Calculated properties

Within SCAN, NbAgGa2 [P4/mmm] is found to have a formation energy of -0.24 eV per atom. orthorhombic Ca<sub>2</sub>CdSbBi [#36] was studied in DFT (PBEsol), where its shear modulus (Hill average) equals 22.72 GPa, its Young's modulus (Hill average) equals 56.76 GPa, its Poisson's ratio (Hill average) equals 0.249, its longitudinal speed of sound in a polycrystal equals 3.381 km/s, its transverse speed of sound in a polycrystal equals 1.954 km/s and its elastic Debye temperature equals 209.7 K. Within MS1, rhombohedral Ag<sub>2</sub>SnSb [#160] is found to have a density of states within about 0.2 eV of the Fermi level of 0.395 states/eV per atom and a mean Fermi velocity of 8.753 10⁵ m/s. Within DFT (PBEsol), trigonal MoVRuC [#164] is found to have a resistivity at 300 K of 37.0 μΩ cm. Within hybrid DFT (HSE06), Zn3CdSb4P4 [P1] is found to have a calculated band gap of 0.38 eV. Within AM05, cubic LiTiIrSn [#216] is found to have a mean electron effective mass of 0.87 electron masses. Within optB86b-vdW, Ta3Nb4 [I4/mmm] (+0.75% biaxial strain in the (110) plane) is found to have a density of states within about 0.2 eV of the Fermi level of 1.527 states/eV per atom. Within DFT (PBEsol), rhombohedral Ni<sub>2</sub>PtAg<sub>3</sub>Bi<sub>6</sub> [#148] is found to have a density of states within about 0.4 eV of the Fermi level of 0.405 states/eV per atom, a shear modulus (Hill average) of 26.12 GPa, a Young's modulus (Hill average) of 71.11 GPa, a highest zone-centre vibration of the computed cell of 173.7 cm⁻¹, an energy of mixing from PtAgBi2 and NiAgBi2 in the P-3m1 structure of 1.573 meV/atom and a Poisson's ratio (Hill average) of 0.361. Within r²SCAN+rVV10, tetragonal Hf<sub>4</sub>RuCo [#97] is found to have a volume of 18.6 Å³ per atom. Within PET-OMAD-S (machine-learned potential), rhombohedral HfZrAsP [#160] is found to have a volume of 18.7 Å³ per atom. Within DFT (r2SCAN), tetragonal AuAg<sub>3</sub> [#139] ((001) in-plane biaxial strain of -1%) is found to have a volume of 17.2 Å³ per atom. Within WC, cubic Ir<sub>2</sub>AlGa [#225] is found to have a volume of 13.6 Å³ per atom. Within GFN1-xTB (tight binding), rhombohedral ZrTi<sub>2</sub>Se<sub>6</sub> [#148] ((0001) in-plane biaxial strain of +4.5%) (remark: doubtful: it relaxed to a cell whose proportions differ from the given one's by over 8%) is found to have a volume of 21.9 Å³ per atom. cubic H [#205] (pressurized to 1 GPa) was studied in HSE06+D3 (remark: doubtful: the pseudopotential, basis or grid may have caused an error), where its density equals 0.198 g/cm³. In experiments on H2 (hexagonal, P63/mmc) at ambient pressure, the density is 0.088 g/cm³ (single crystal, solid hydrogen, below 14.0 K). triclinic Ca<sub>2</sub>SiGe<sub>3</sub>O<sub>10</sub> [#2] was studied in r²SCAN+rVV10, where its mean electron effective mass equals 0.37 electron masses. triclinic AgZn<sub>3</sub>InSe<sub>5</sub> [#1] was studied in r²SCAN0, where its calculated smallest direct gap equals 2.696 eV. Hg4TeS3 [P-43m] was studied in PET-OMat-S+D3(BJ) (machine-learned potential), where its bulk modulus equals 50 GPa. TiP-type ZrAs was studied in SCAN, where its calculated band gap equals 0.00 eV. In experiments on it, the band gap is 0 eV (metallic, no gap). Al5N2P3 [Imm2] was studied in PET-OMat-S (machine-learned potential), where its formation energy equals -0.76 eV per atom. Within PET-MAD-S 1.6+D3(BJ) (machine-learned potential), Sr3CaSe8 [P2] (+2.4% uniaxial strain along [001], other dimensions held) is found to have a lowest optical phonon at the zone centre (negative if imaginary) of 48.68 cm⁻¹. Within SCAN, tetragonal Ti<sub>4</sub>MoAl<sub>3</sub> [#139] is found to have a density of states within about 0.2 eV of the Fermi level of 0.813 states/eV per atom. Within MACE-MPA-0 (machine-learned potential), orthorhombic HfO<sub>2</sub> [#29] (remark: without LO-TO splitting) is found to have a highest zone-center phonon frequency of 703 cm⁻¹. Experimentally, HfO2 (P21/c) has a highest zone-centre phonon of 773 cm⁻¹ (Raman scattering). Within MACE-MPA-0 (machine-learned potential), La3CuGe3 [Imm2] (-1% biaxial strain in the (001) plane) is found to have a volume of 24.7 Å³ per atom. CsGe<sub>2</sub>KPd [#187] (-1% isotropic strain within the (10-10) plane) was studied in hybrid DFT (HSE06), where its lowest optical phonon at the zone centre (negative if imaginary) equals 19.11 cm⁻¹. trigonal FePd<sub>2</sub>Al<sub>3</sub> [#164] was studied in DFT (r2SCAN) (remark: not the ground state), where its volume equals 13.6 Å³ per atom. rhombohedral SnGe<sub>3</sub> [#160] was studied in DFT (PBEsol), where its density of states within about 0.2 eV of the Fermi level equals 0.066 states/eV per atom. Within DFT (r2SCAN), orthorhombic BaVN<sub>3</sub> [#63] (pressurized to 4 GPa) is found to have a density of states within about 0.2 eV of the Fermi level of 0.149 states/eV per atom. Within PET-OMat-S (machine-learned potential), tetragonal Na<sub>2</sub>Mg<sub>2</sub>AsSb [#99] is found to have a bulk modulus of 30 GPa. Within TPSS, tetragonal Al<sub>3</sub>BN<sub>2</sub>P<sub>2</sub> [#115] ((001) in-plane biaxial strain of +1.6%) is found to have a volume of 13.2 Å³ per atom. Within LDA+U, Sr2MoWO6 [P-1] is found to have a density of states within about 0.4 eV of the Fermi level of 0.353 states/eV per atom. Within PET-OMat-S (machine-learned potential), AlLaRu2Ge2 [P4mm] is found to have a lowest optical phonon at the zone centre (negative if imaginary) of 89.75 cm⁻¹. Within DFT (r2SCAN), triclinic In<sub>5</sub>GaAl<sub>2</sub>O<sub>12</sub> [#1] (+3% (100) biaxial strain, out-of-plane dimension fixed) (remark: without LO-TO splitting) is found to have a highest zone-center phonon frequency of 669 cm⁻¹.